CuTaO2I2 in Cmcm, no. 63 | r²SCAN+rVV10 | enthalpy of formation -1.63 eV/atom
BaSr2PbF8 in I4/mmm | r²SCAN0 | enthalpy of formation -3.86 eV/atom
RbNaMn2As2 in P4/nmm, no. 129 | DFT (r2SCAN) | enthalpy of formation -0.66 eV/atom
SiF4 in I-43m, no. 217 | r²SCAN+D4 | enthalpy of formation -3.40 eV/atom
CuTiS2 in P-3m1, no. 164 | DFT (r2SCAN) | enthalpy of formation -1.05 eV/atom
tetragonal YOF | hybrid DFT (HSE06) | enthalpy of formation -4.04 eV/atom; vs experimental value: YOF (R-3m): formation enthalpy -1235 kJ/mol (powder, 298 K, oxide melt drop solution calorimetry)
RbCuCrF6 in C2, no. 5 | DFT (r2SCAN) | enthalpy of formation -2.71 eV/atom
Ba2LaNiO5 in Ima2, no. 46 | DFT (r2SCAN) | enthalpy of formation -2.62 eV/atom
K4TiMn2As4 in I-42m, no. 121 | r²SCAN+rVV10 | enthalpy of formation -0.70 eV/atom
NiHf2Te4 in Pm, no. 6 | r²SCAN+rVV10 | enthalpy of formation -0.86 eV/atom
HgAs2 in Pna21, no. 33 | r²SCAN+rVV10 | enthalpy of formation 0.06 eV/atom
EuTiO3 in Imma, no. 74 | DFT (r2SCAN) | enthalpy of formation -3.47 eV/atom